Ga3AlN4 (Pm) (Pm order with 42% unlike pairs) was studied in DFT (PBEsol), where its unit-cell parameter a equals 5.476 Å, its lattice parameter b equals 3.164 Å, its c lattice constant equals 10.28 Å, its density ρ equals 5.446 g/cm^3 and its average nearest-neighbor distance equals 1.918 Å.
Within DFT (PBEsol), Al₂AgCo (P4/mmm) is found to have a unit-cell parameter a of 2.854 Å, a c lattice constant of 6.686 Å, a density ρ of 6.733 g/cm^3 and an average nearest-neighbor distance of 2.540 Å.
Within DFT (PBEsol), Co2GeSi (P21) (+0.5% biaxial strain in the (001) plane) is found to have a unit-cell parameter a of 4.507 Å, a lattice parameter b of 4.509 Å, a c lattice constant of 4.476 Å, a density ρ of 7.981 g/cm^3, an average nearest-neighbor distance of 2.329 Å and a shortest Si–neighbor distance in the first coordination shell of 2.309 Å.
Within DFT (PBEsol), V₂ZrN₃ (P3̄m1) is found to have a unit-cell parameter a of 3.012 Å, a c lattice constant of 7.274 Å, a density ρ of 6.833 g/cm^3 and an average nearest-neighbor distance of 2.093 Å.
TaZr₂HfN₄ (P3m1) (-1.5% biaxial strain parallel to (0001)) was studied in DFT (PBE), where its unit-cell parameter a equals 3.073 Å, its c lattice constant equals 22.26 Å, its density ρ equals 10.90 g/cm^3, its average nearest-neighbor distance equals 2.235 Å, its shortest N–neighbor distance in the first coordination shell equals 2.210 Å and its maximum first-shell N–neighbour separation r_max equals 2.317 Å.
Pb6PAs3 (R-3m) (+1% biaxial strain in the (0001) plane) was studied in DFT (PBEsol), where its unit-cell parameter a equals 9.696 Å, its c lattice constant equals 11.94 Å, its density ρ equals 7.680 g/cm^3, its average nearest-neighbor distance equals 2.933 Å, its shortest As–neighbor distance in the first coordination shell equals 2.971 Å and its maximum first-shell As–neighbour separation r_max equals 3.006 Å.
ordered Ba₀.₅Sr₀.₅Cd₂Si₂ (Cm) (+2% biaxial strain parallel to (001)) was studied in DFT (PBEsol), where its unit-cell parameter a equals 12.43 Å, its lattice parameter b equals 4.627 Å, its c lattice constant equals 8.847 Å, its density ρ equals 5.611 g/cm^3, its average nearest-neighbor distance equals 2.754 Å and its shortest Si–neighbor distance in the first coordination shell equals 2.481 Å.
In experiments on unstrained ScAlO3 (perovskite, Pnma), the density is 4.28 g/cm³. Within DFT (PBEsol), ScAlO3 (R32) (+1.5% biaxial strain in the (11-20) plane) is found to have a unit-cell parameter a of 5.107 Å, a c lattice constant of 13.77 Å, a density ρ of 3.894 g/cm^3, an average nearest-neighbor distance of 1.959 Å, a shortest O–neighbor distance in the first coordination shell of 1.904 Å and a maximum first-shell O–neighbour separation r_max of 2.026 Å.
As measured, H2PbFe2As2O10 (C2/m) has a = 9.066, b = 6.286, c = 7.564 Å (X-ray structure refinement, on the paper's own axes). As measured, unstrained H2PbFe2As2O10 (carminite, Cccm) has a density of 5.22 g/cm³ (natural mineral, minor P and S). mawbyite (H₂PbFe₂As₂O₁₀) (-1% biaxial strain parallel to (100)) was studied in DFT (PBE), where its unit-cell parameter a equals 9.391 Å, its lattice parameter b equals 6.193 Å, its c lattice constant equals 7.650 Å, its density ρ equals 5.182 g/cm^3, its average nearest-neighbor distance equals 1.629 Å and its shortest As–neighbor distance in the first coordination shell equals 1.690 Å.
ordered BaZr₀.₅Ti₀.₅O₃ (P4mm) was studied in DFT (PBE), where its unit-cell parameter a equals 4.151 Å, its c lattice constant equals 8.245 Å, its density ρ equals 5.957 g/cm^3, its average nearest-neighbor distance equals 2.196 Å, its shortest Zr–neighbor distance in the first coordination shell equals 2.076 Å and its maximum first-shell Zr–neighbour separation r_max equals 2.203 Å.
Within DFT (PBEsol), Na₆SiWO₈ (P2) is found to have a unit-cell parameter a of 5.274 Å, a lattice parameter b of 6.627 Å, a c lattice constant of 5.619 Å, a density ρ of 4.232 g/cm^3, an average nearest-neighbor distance of 1.952 Å and a cell angle beta (conventional cell) of 107.3 °.
Within rev-vdW-DF2, NbFeSe₄ (P2/m) (P = 2 GPa) is found to have a unit-cell parameter a of 5.680 Å, a lattice parameter b of 3.410 Å, a c lattice constant of 6.007 Å, a density ρ of 6.632 g/cm^3, an average nearest-neighbor distance of 2.449 Å and a shortest Fe–neighbor distance in the first coordination shell of 2.415 Å.
Nb8CN7 (C2/m) (+1% uniaxial strain along [100]) was studied in DFT (r2SCAN), where its unit-cell parameter a equals 10.44 Å, its lattice parameter b equals 5.953 Å, its c lattice constant equals 7.610 Å, its density ρ equals 8.232 g/cm^3, its average nearest-neighbor distance equals 2.206 Å and its shortest Nb–neighbor distance in the first coordination shell equals 2.201 Å.
VTa₃O₁₀ (Pm) (P = 5 GPa) was studied in DFT (PBEsol), where its unit-cell parameter a equals 3.850 Å, its lattice parameter b equals 3.752 Å, its c lattice constant equals 12.60 Å, its density ρ equals 6.880 g/cm^3 and its average nearest-neighbor distance equals 1.842 Å.
Within DFT (PBEsol), ordered Bi₂PTe₂.₅Se₀.₅ (P3m1) is found to have a unit-cell parameter a of 4.186 Å, a c lattice constant of 22.90 Å, a density ρ of 7.715 g/cm^3, an average nearest-neighbor distance of 2.924 Å, a shortest P–neighbor distance in the first coordination shell of 2.769 Å and a maximum first-shell P–neighbour separation r_max of 2.884 Å.
W4S3Se4Te (Cm) was studied in r²SCAN+D3(BJ), where its unit-cell parameter a equals 26.78 Å, its lattice parameter b equals 3.277 Å, its c lattice constant equals 5.664 Å, its density ρ equals 8.708 g/cm^3, its average nearest-neighbor distance equals 2.473 Å and its cell angle beta (conventional cell) equals 102.0 °.